First-principles data

GGA-PBEsol run on Co₂Si [P6̄2m] finished: net magnetization = 0.53 μ_B/atom
MACE-MPA-0 (machine-learned potential) run on CrHfCN [Cm] finished: atomic volume = 10.0 Å³/atom
GGA-PBEsol run on PdCuP [P6̄2m] finished: electronic density of states near the Fermi level (within about 0.2 eV) = 0.347 states/eV per atom
MACE-MPA-0 (machine-learned potential) run on Al₃AsSb₂ [P3m1] finished: formation enthalpy = -0.24 eV atom⁻¹
MACE-MPA-0 (machine-learned potential) run on Co2Pt3Si10 [I4/mmm] finished: wavenumber of the lowest-lying optical phonon at the Brillouin zone centre (negative if imaginary) = 16.05 cm⁻¹
SevenNet-l3i5 (machine-learned potential) run on CuIn₄ [I4/mmm] finished: atomic volume = 23.8 Å³/atom
PET-OMat-S (machine-learned potential) run on CdF₂, 2D sheet finished: wavenumber of the lowest-lying optical phonon at the Brillouin zone centre (negative if imaginary) = 235.0 cm⁻¹
GGA-PBE run on ScCu₂InO₄ [P3̄m1] finished: atomic volume = 13.7 Å³/atom
DFT-LDA run on MgZn3O4 [Cm] finished: atomic volume = 11.4 Å³/atom
r²SCAN+D3(BJ) run on AgNO₂ [Imm2] finished: computed energy band gap = 1.44 eV
LDA+U run on CdH₂O₂, 2D sheet finished: computed minimum vertical band gap = 2.185 eV
PBE+D3(BJ) run on 1T-TaSe₂, at 2 GPa finished: cell length a = 3.412 angstrom, c lattice constant = 6.010 angstrom, D_calc = 9.286 g cm⁻³, average nearest-neighbor distance = 2.585 angstrom, average nearest-neighbor distance at the 6-coordinate Ta site = 2.585 angstrom; vs observed: TaSe2 (1T, P-3m1) at ambient pressure: a = 3.477, c = 6.272 Å, density 8.569 g/cm³
PBE+U run on SrPbZr₂O₆ [Pmm2] (remark: doubtful) finished: electron effective mass m* = 1.29 m_e
GGA-PBEsol run on Rb₂SiF₆ [Fm3̄m], +1% uniaxial strain along [111] finished: ε(0) = 5.5
MACE-MPA-0 (machine-learned potential) run on Ti₃Ta₃Al₂C₄ [P3m1], +1% biaxial strain in the (10-10) plane, other dimensions held finished: total energy per atom referenced to zero strain = 3.725 meV per atom, average in-plane stress (tensile positive) = 4.521 GPa
GGA-PBE run on MnFeAl₂ [P4/mmm] finished: net magnetization = 0.63 μ_B/atom; vs observed: MnFeAl2 (alloy, Pm-3m): saturation moment per atom 0.44 μB (2 K, SQUID)
MACE-MPA-0+D3(BJ) (machine-learned potential) run on AlInN₂ [P3m1], on the lattice of AlGaN2 finished: Voigt–Reuss–Hill shear modulus = 43.96 GPa, modulus of elasticity (Hill average) = 125.6 GPa, C11 = 360.6 GPa, C12 = 240.2 GPa, C13 = 241.1 GPa, C33 = 503.9 GPa
GGA-PBE run on RbBe2BO3F2 [R32] (remark: without LO-TO splitting) finished: highest phonon wavenumber at q = 0 (without LO–TO splitting) = 1269 cm⁻¹
MACE-MPA-0 (machine-learned potential) run on WMoRu₆ [P6̄m2] (remark: without LO-TO splitting) finished: highest phonon wavenumber at q = 0 (without LO–TO splitting) = 193 cm⁻¹
GGA-PBE run on Cd3ZnSe2Te2 [P3m1], -1.5% uniaxial strain along [0001] finished: wavenumber of the lowest-lying optical phonon at the Brillouin zone centre (negative if imaginary) = 22.81 cm⁻¹
GGA-PBEsol run on AlMo [P3m1] finished: electronic density of states near the Fermi level (within about 0.2 eV) = 0.911 states/eV per atom
r²SCAN+rVV10 run on MnBiSbTe₄, 2D sheet, +2.4% biaxial strain in its plane finished: net magnetization = 0.71 μ_B/atom
DFT-LDA run on CuSiN₂ [I4̄2d], at 2.5 GPa finished: net magnetization = 0.09 μ_B/atom
GGA-PBEsol run on SnSi₃ [P4̄m2], -1% biaxial strain in the (110) plane finished: wavenumber of the lowest-lying optical phonon at the Brillouin zone centre (negative if imaginary) = 83.83 cm⁻¹
PBE+U run on Co2ZrO4 [P41] finished: net magnetization = 0.00 μ_B/atom
GFN1-xTB (tight binding) run on InGaN₂ [P3m1] finished: Voigt–Reuss–Hill shear modulus = 37.67 GPa, modulus of elasticity (Hill average) = 98.65 GPa, C11 = 137.1 GPa, C12 = 59.65 GPa, C13 = 54.67 GPa, C33 = 165.5 GPa
PET-OMAD-S (machine-learned potential) run on Pt₆GaPb [P4/mmm] (remark: without LO-TO splitting) finished: highest phonon wavenumber at q = 0 (without LO–TO splitting) = 186 cm⁻¹
PET-MAD-S 1.6 (machine-learned potential) run on HfNbGe₄ [F222] finished: formation enthalpy = -0.38 eV atom⁻¹
GGA-PBE run on TaNbW₂ [C2/c] finished: atomic volume = 16.9 Å³/atom
DFT-LDA run on Mn₂ZnS₃ [Immm], +4.5% uniaxial strain along [001] (remark: not the ground state) finished: electronic density of states near the Fermi level (within about 0.2 eV) = 0.592 states/eV per atom, spin polarisation near the Fermi level = -22.78 %, largest local magnetic moment (spin contribution) = 3.717 μ_B
r²SCAN run on CrB-type CaSi [Cmcm] (remark: without LO-TO splitting) finished: highest phonon wavenumber at q = 0 (without LO–TO splitting) = 379 cm⁻¹; vs observed: CaSi (Cmcm): highest zone-centre phonon 355.9 cm⁻¹ (film, micro-Raman at room temperature)
r²SCAN run on LaRhAs [I4₁md], +1.5% uniaxial strain along [110] finished: electronic density of states near the Fermi level (within about 0.2 eV) = 0.523 states/eV per atom, total energy per atom referenced to zero strain = 1.369 meV per atom, applied uniaxial stress (σ > 0 for tension) = 1.337 GPa